Within r2SCAN+U, Cu7V6O19 (P-1) is found to have a bulk modulus B_0 of 134 GPa.

Within r²SCAN, NiAs-type IrSn (P63/mmc) is found to have a density of 13.30 g cm⁻³, an energy relative to competing phases of -20 meV/atom, an energy of cohesion of 5.45 eV/atom and a Fermi-level density of states of 0.37 per eV per atom.

ordered Mg₀.₂₅Cd₀.₇₅Se (P4̄3m, cubic) was studied in DD-r2SCANH with spin-orbit coupling, where its difference between the lowest direct and fundamental band gaps (E_dir − E_g) in DD-r2SCANH equals 0.00 eV.

Within r²SCAN, Fe3AlSi2 (P4/mmm) is found to have a ΔH_f of -0.27 eV/atom.

Within HSEsol, BaC₄O₄ (I4/mcm, tetragonal) is found to have a volume per atom of 13.6 Å³/atom. In the lab, it shows a volume of 13.94 Å³/atom (diffraction).

Within r²SCAN, CdGaAlSe₄ (I4̄, tetragonal) is found to have a CBM effective mass of 0.20 m₀.

Within r²SCAN, SmAuGa3 (I4mm) is found to have a density of 9.45 g cm⁻³, an energy relative to competing phases of -23 meV/atom and a Fermi-level density of states of 0.22 per eV per atom.

CuNiO₂ (C2/m, monoclinic) was studied in r2SCAN+U, with HSE06's ε∞, where its highest Γ-point phonon frequency including LO–TO splitting equals 624 cm⁻¹ and its birefringence in the static limit equals 0.3.